Task: estimate the OFR2 result for HfIn$_2$Tl (space group I$\bar{4}$m2).
Answer: V/N 22 Å³/atom

Task: estimate the DFT (r2SCAN) result for In2AlGaTe4 (space group P1).
Answer: compression modulus 16 GPa

Q: What does DFT (PBEsol) give for In4GaAsSb4 (space group R3m) (at 1.5 GPa)?
A: The mean density of states in a window of roughly ±0.2 eV centred on E$_F$ is 0.046 states/eV per atom.

Task: estimate the DFT (PBEsol) result for AlAs$_4$Ga$_2$In (space group Pmm2) (with the lattice vectors of InGa$_2$AlP$_4$).
Answer: theoretical lowest direct bandgap 1.093 eV

Q: What does hybrid DFT (HSE06) give for Al$_2$AuTi$_3$ (space group P4/mmm)?
A: The mean density of states in a window of roughly ±0.2 eV centred on E$_F$ is 0.632 states/eV per atom, the polycrystalline shear modulus in the Voigt-Reuss-Hill approximation is 67.68 GPa, the Young's modulus (Voigt–Reuss–Hill average) is 173.2 GPa, the stiffness matrix element C11 is 200.6 GPa, the stiffness matrix element C12 is 81.69 GPa and the stiffness matrix element C13 is 107.6 GPa.

Q: What does BLYP give for Ga$_2$Se$_2$Te (space group I4$_1$md) (+4.5% equibiaxial strain in (100))?
A: The total energy per atom referenced to zero strain is 16.29 meV per atom and the mean in-plane normal stress in the tension-positive convention is 1.716 GPa.

Task: estimate the DFT (r2SCAN) result for rocksalt PbS (under uniaxial strain of +1% in the [110] direction).
Answer: V/N 27 Å³/atom
In the lab, unstrained PbS (Fm-3m) shows a volume of 25.98 Å³/atom (200 K, diffraction).

Q: What does hybrid DFT (HSE06) give for As$_4$Li$_6$LuY (space group C2/m)?
A: The theoretical VBM–CBM gap is 0.7 eV.

Q: What does r²SCANh give for Al$_2$GaInSb$_4$ (space group P$\bar{4}$m2)?
A: The theoretical VBM–CBM gap is 1.3 eV.

Q: What does hybrid DFT (HSE06) give for HgTe$_4$Zn$_3$ (space group Amm2)?
A: The V/N is 30 Å³/atom.

Task: estimate the PBEsol+DMFT result for α-Ti.
Answer: maximum long-time d-shell magnetic moment in the paramagnetic phase 0.115 μB, largest unscreened (instantaneous) d-shell local moment 1.677 μB and quasi-particle mass in units of the bare band mass 1.205

Task: estimate the DFT (r2SCAN) result for CsLiZnF6 (space group P312).
Answer: lowest optical phonon frequency at Γ (imaginary shown as negative) 57.18 cm-1

Q: What does r²SCAN0 give for BiCuSeO (space group P4/nmm) (-0.75% biaxial strain in the (001) plane)?
A: The theoretical lowest direct bandgap is 2.439 eV.

Q: What does DFT (r2SCAN) give for Pd$_3$Se$_4$V (space group P$\bar{4}$3m)?
A: The lowest optical phonon frequency at Γ (imaginary shown as negative) is 28.89 cm-1.

Q: What does DFT (r2SCAN) give for AsB$_2$P (space group P$\bar{4}$m2) (-3.6% strain along the [100] axis, no transverse cell relaxation)?
A: The total energy per atom referenced to zero strain is 20.98 meV per atom and the tension-positive uniaxial stress is -15.18 GPa.

Q: What does hybrid DFT (HSE06) give for LiLu$_2$O$_6$Ru (space group P2$_1$/c) (under uniaxial strain of -0.8% in the [010] direction)?
A: The lowest optical phonon frequency at Γ (imaginary shown as negative) is 59.31 cm-1.

Q: What does hybrid DFT (HSE06) give for LaPdPt$_4$ (space group F$\bar{4}$3m)?
A: The theoretical VBM–CBM gap is 0.0 eV.

Task: estimate the PET-MAD-S 1.6 (machine-learned potential) result for AlHf$_2$Si$_2$ (space group Immm) (+1.6% equibiaxial strain in (010)).
Answer: V/N 17 Å³/atom

Task: estimate the DFT (LDA) result for Mg2TeS (space group Cm).
Answer: theoretical VBM–CBM gap 1.4 eV

Q: What does GW (G0W0@r²SCAN) give for HgSe$_2$Te$_3$Zn$_4$ (space group R3m) (under uniaxial strain of -1.2% in the [11$\bar{2}$0] direction)?
A: The theoretical lowest direct bandgap is 0.603 eV.

Q: What does HISS give for Au$_3$V (space group P4/mmm) (remark: not the ground state; doubtful)?
A: The mean density of states in a window of roughly ±0.2 eV centred on E$_F$ is 0.475 states/eV per atom and the mean Fermi velocity ⟨v$_F$⟩ is 5.928 10⁵ m/s.

Task: estimate the DFT (LDA) result for GeNaP (space group P3m1).
Answer: E$_f$ -0.3 eV atom⁻¹

Q: What does DFT (PBEsol) give for Cs$_2$Na$_2$PoTe (space group Imma)?
A: The longitudinal sound speed in the polycrystalline material is 2.380 km s⁻¹, the aggregate shear-wave velocity V$_S$ is 1.284 km s⁻¹ and the Debye temperature from elastic constants is 124.4 K.

Task: estimate the DFT (LDA) result for CaPd$_2$Zr$_2$ (space group I4/mmm).
Answer: mean density of states in a window of roughly ±0.2 eV centred on E$_F$ 0.603 states/eV per atom